Computed values

Crystal	Space group	System	experimental value	Functional	Remark	Highest phonon wavenumber at q = 0 (without LO–TO splitting) [cm-1]
monoclinic SnSi11	Cm, monoclinic	-	-	GFN1-xTB (tight binding)	without LO-TO splitting	460
trigonal NbTa2O6	P-3m1, trigonal	-	-	DFT-r2SCAN	without LO-TO splitting	623
cubic NiPbC	F-43m, cubic	-	-	DFT-PBE	without LO-TO splitting	197
MoSeTe	-	sheet, -1.5% uniaxial strain along a shortest lattice vector	-	DFT-PBE	without LO-TO splitting	317
KLiH2S2	P-4m2	at 12 GPa	-	DFT-PBEsol	without LO-TO splitting	2393
orthorhombic Cu4GeSiSb4	Amm2, orthorhombic	-	-	PET-OMAD-S (machine-learned potential)	doubtful: it relaxed to a cell whose proportions differ from the given one's by over 8%; without LO-TO splitting	336
orthorhombic Co3IrSi8	Cmmm, orthorhombic	-	-	SevenNet-l3i5 (machine-learned potential)	without LO-TO splitting	380
hexagonal Y2O3	P-3m1, trigonal	+1% equibiaxial strain in (11-20)	unstrained Y2O3 (Ia-3): highest zone-centre phonon = 592 cm⁻¹ (powder, Raman)	DFT-PBEsol	without LO-TO splitting	502
wurtzite CdS	P6_3mc, hexagonal	under biaxial strain of +2% in the (10-10) plane, other dimensions fixed	CdS (F-43m): highest zone-centre phonon = 246 cm⁻¹ (film, 4.1 nm, 100 K, in situ resonant Raman)	Stillinger-Weber (force field)	without LO-TO splitting	371
cubic Ba2ZrPbO6	Fm-3m, cubic	-2% equibiaxial strain in (111)	-	DFT-PBEsol	without LO-TO splitting	776
LiBiWO6	Imma	-	-	PET-MAD-S 1.6+D3(BJ) (machine-learned potential)	without LO-TO splitting	970
rhombohedral AgCu3Al	R3m, rhombohedral	-	-	EAM (force field)	without LO-TO splitting	273